DFT results

According to DFT (r2SCAN), cubic Zr3Au [Pm-3m] has a cell volume per atom of 20.9 Å³ per atom. In the lab, Zr3Au (Pm-3n) shows a volume of 20.64 Å³/atom (diffraction). According to DFT (r2SCAN), Ac2HgCd [Fm-3m] has an enthalpy of formation of -0.45 eV/atom. According to DFT (r2SCAN), hexagonal La2Pd6P3 [P-62m] has a net magnetic moment μ of 0.00 μB per atom. At the DFT (r2SCAN) level, triclinic Al17O21N3(1-11) surface [P1] shows a surface energy per unit area of 2.02 J/m2. According to derived from a search for surface states (r2SCAN+rVV10), tetragonal Al2SiTe [I-42d] (remark: may differ on a face or cut of like energy) has a semi-local surface gap normalised to the bulk value, E_g,surf/E_g,bulk of 69 %. According to DFT (r2SCAN), tetragonal Ba8HfZr7O24 [I4/mmm] has an energy to create one oxygen vacancy on a crystal facet of 5.97 eV. According to DFT (r2SCAN), NbSi [Fm-3m] (no spin) has a D_calc of 5.92 g/cm^3, a cohesive energy E_c of 5.79 eV/atom and an electronic density of states at the Fermi level N(E_F) of 0.63 per eV per atom. According to hybrid DFT (HSE06), orthorhombic KBa2As5 [Cmc21] has a theoretical energy gap of 0.74 eV. According to DFT (r2SCAN), the (201) surface of Hf2Ti2N3 [C2/m] has a surface energy per unit area of 1.92 J/m2. According to DFT (r2SCAN), cubic SrTiO3(211) surface has a surface energy per unit area of 1.24 J/m2. According to r2SCAN+rVV10, cubic Ti7NbN8 [Fm-3m] has a net magnetic moment μ of 0.00 μB per atom. At the G₀W₀@r2SCAN level, GeTe2 [I-42d] shows a theoretical G₀W₀ gap of 0.96 eV. Experiment gives GeTe2 (cubic) an optical gap of 0.7 eV (film, annealed at 200 °C, crystallised, some Te-Te bonds, Tauc plot). According to a search for surface states (r2SCAN), orthorhombic Ge2N3H [Cmc21] has a theoretical band gap narrowing due to unoccupied surface states of 0.28 eV, a theoretical in-gap extent of occupied surface states above the bulk VBM of 0.28 eV and a theoretical total extent of surface states into the band gap of 0.55 eV. According to DFT (r2SCAN), tau-boride Ti3Co20B6 has a bulk modulus of 238 GPa. According to revTPSS, interstitial O in L12 Cu3Ag has a binding energy for single-O insertion of 0.59 eV, a ΔV on adding one O atom of 9.2 Å³ and a Δμ_tot of the cell upon incorporation of a single O atom of 0.00 μB. According to RPBE, the (011) surface of Pd6Au5Bi [Immm] has a surface energy per unit area of 0.85 J/m2. According to DFT (r2SCAN), LiNi2P2 [I4/mmm] has a modulus of rigidity (G) of 48 GPa and a modulus of elasticity of 129 GPa. At the DFT (r2SCAN) level, triclinic Ag24CuSb7O32 [P1] shows a cell volume per atom of 13.7 Å³ per atom. At the HSE06, on the structure from r2SCAN+U level, pyrophanite (MnTiO3) shows an ε_∞ of 5.06. At the DD-r2SCANH with spin-orbit coupling level, defect chalcopyrite ZnIn2Te4 shows a theoretical energy gap of 1.64 eV. Measurements on ZnIn2Te4 (I-4) find a band gap of 1.4 eV (indirect, photoconductivity). According to DFT (r2SCAN), FeRu [Pmma] (no spin) has a cell volume per atom of 11.8 Å³ per atom. According to r2SCAN+rVV10, interstitial Cu in cubic Cd3BeSe4 [P-43m] (remark: may include the filling of a band) has a binding energy for single-Cu insertion of -2.18 eV. According to r2SCAN+rVV10, a neutral Ag vacancy in TlAgTe [Pnma] (Ag-rich) has a defect formation energy of 0.34 eV. At the DFT (r2SCAN) level, NiAs-type IrSn [P63/mmc] shows a net magnetic moment μ of 0.00 μB per atom.